Calculated properties

hybrid DFT (HSE06) gives zinc-blende MgSe (space group F-43m) (-2.25% biaxial strain in the (110) plane) a computed lowest direct bandgap of 3.610 eV. In experiments on unstrained MgSe (zinc blende, F-43m), the band gap is 4.05 eV (300 K). hybrid DFT (HSE06) gives HgLi2SiSe2Te2 (space group Fmm2, No. 42) (sheared by +2.4% between the [010] and [100] axes) a computed lowest direct bandgap of 1.359 eV, an E_strain of 0.466 meV/atom and a shear component of the stress tensor of 0.229 GPa. B3LYP gives cuprite (Cu2O) (-3% [110] uniaxial strain) a computed lowest direct bandgap of 2.445 eV. When unstrained Cu2O (cuprite, Pn-3m) is measured, the band gap is 2.17 eV. hybrid DFT (HSE06) gives GeS2 (space group Pnnm) a computed lowest direct bandgap of 1.229 eV. hybrid DFT (HSE06) predicts that cubic InN has a computed lowest direct bandgap of 0.532 eV. Measurements on InN (F-43m) find a band gap of 0.61 eV (zincblende, direct). hybrid DFT (HSE06) predicts that AlN (space group P42/mnm, No. 136) has a computed lowest direct bandgap of 5.252 eV. Experimentally, AlN (F-43m) has a smallest direct gap of 5.93 eV (film, spectroscopic ellipsometry). hybrid DFT (HSE06) predicts that K4H2ClBr (space group P2/m) (at 6 GPa) has a computed lowest direct bandgap of 5.435 eV. hybrid DFT (HSE06) gives ZnHg2BeTe4 (space group R3m, No. 160) a computed lowest direct bandgap of 0.835 eV. DFT (r2SCAN) predicts that ZnRbCsSe (space group F-43m, No. 216) has a computed lowest direct bandgap of 2.228 eV. DFT (r2SCAN) gives Ti2Pt2S6TeSe (space group Cm) (on the lattice of Sn2Pt2S6TeSe) a computed lowest direct bandgap of 0.425 eV. PBEsol+D3 predicts that Zn2AgI5 (space group P1, No. 1) (P = 3 GPa) has a computed lowest direct bandgap of 2.074 eV. hybrid DFT (HSE06) predicts that NbBiCa2O6 (space group R-3, No. 148) has a computed lowest direct bandgap of 3.116 eV. PBEsol0 gives Cd4MgSSe4 (space group R3m, No. 160) a computed lowest direct bandgap of 2.376 eV. evGW0@PBEsol predicts that Sr4SSe3 (space group P4/mmm) has a computed lowest direct bandgap of 3.827 eV. WC predicts that Cs2TeCl4Br2 (space group I4/mmm, No. 139) has a computed lowest direct bandgap of 2.576 eV. DFT (LDA) predicts that ordered SrS0.5Se0.5 (space group R-3m, No. 166) has a computed lowest direct bandgap of 2.643 eV.